DFT-r2SCAN gives Sr5GaO2 (strontium gallium oxide) (Cmmm, orthorhombic) a B0 of 41 GPa.
DFT-r2SCAN gives 2H-NbSe2 (0001) a vacuum work function of 5.73 eV. When NbSe2 (P63/mmc) is measured, the work function is 5.9 eV.